| formula | symmetry | case | functional | remark | result | experiment |
|---|---|---|---|---|---|---|
| tetragonal ScTaO<sub>4</sub> | I-4m2, No. 119 | +1.5% uniaxial strain along [100] | r²SCAN | - | CBM effective mass 0.51 m0 | - |
| rhombohedral LiSbBr<sub>4</sub> | R-3m, No. 166 | - | PET-MAD-S 1.6+D3(BJ) (machine-learned potential) | - | B<sub>0</sub> 33 GPa | - |
| MoS<sub>2</sub> | - | 2D slab, +3% uniaxial strain along a shortest lattice vector | GFN1-xTB (tight binding) | - | hole eff. mass (directional harmonic avg.) 1.076 m0; energy difference ΔE with respect to the unstrained lattice 6.348 meV/atom; 2D uniaxial stress σ (positive in tension) 2.110 N/m | - |
| tetragonal W<sub>2</sub>N | I4<sub>1</sub>/amd, No. 141 | - | GGA-PBE | - | average DOS within approximately ±0.2 eV of the Fermi level 0.570 states/eV per atom | - |
| rhombohedral Pb<sub>2</sub>SrP<sub>2</sub>O<sub>8</sub> | R-3m, No. 166 | - | GGA-PBEsol | - | cell volume per atom 13 Å3/atom | - |
| tetragonal ordered Sn<sub>0.25</sub>Si<sub>0.75</sub>O<sub>2</sub> | P-4, No. 81 | - | MACE-MPA-0 (machine-learned potential) | - | cell volume per atom 17 Å3/atom | - |
| Li2NbAsO6 | R3 | +3% uniaxial strain along [0001] | GGA-PBE | - | energy difference ΔE with respect to the unstrained lattice 3.013 meV/atom; uniaxial normal stress (compression negative) 2.821 GPa | - |
| TaSi5Ge6 | Pmm2 | - | GGA-PBEsol | doubtful | average DOS within approximately ±0.4 eV of the Fermi level 0.300 states/eV per atom | - |
| rhombohedral ordered LiNb<sub>0.5</sub>Ta<sub>0.5</sub>Se<sub>3</sub> | R-3, No. 148 | - | GGA-PBEsol | - | average DOS within approximately ±0.2 eV of the Fermi level 0.126 states/eV per atom | - |
| tetragonal LaRhSi<sub>3</sub> | I4mm, No. 107 | - | rSCAN | doubtful: it includes the strain energy of another functional's geometry | ΔH<sub>f</sub> -0.8 eV per atom | - |
| orthorhombic ordered Ge<sub>0.5</sub>Si<sub>0.5</sub>O<sub>2</sub> | Pmn2<sub>1</sub>, No. 31 | - | GW (G0W0@PBE) | - | calculated E<sub>g</sub> 5.8 eV | - |
| tetragonal ordered Mg<sub>0.5</sub>Cd<sub>0.5</sub>Te | I-42d, No. 122 | - | DFT-LDA | - | ΔH<sub>f</sub> -0.6 eV per atom | - |
| rhombohedral GaInO<sub>3</sub> | R3c, No. 161 | - | GGA-PBE | - | cell volume per atom 11 Å3/atom | GaInO3 (P63/mmc): volume 11.42 Å³/atom (diffraction) |
| alpha-CsCl | Pm-3m, No. 221 | -1% biaxial strain in the (111) plane | PBE0@PBE | - | calculated minimum direct band gap 7.404 eV | unstrained CsCl (CsCl type, Pm-3m): band gap 8.3 eV (mostly low-temperature values) |
| Ag2CuTi | P4/mmm | at 16 GPa | AM05 | - | average DOS within approximately ±0.2 eV of the Fermi level 1.360 states/eV per atom; spin polarization near the Fermi level 39.53 %; largest on-site spin moment 1.073 μ_B | - |
| rhombohedral Li<sub>4</sub>Co<sub>3</sub>NiO<sub>8</sub> | R-3m, No. 166 | - | r²SCAN | - | net spin moment 0.1 Bohr magnetons per atom | - |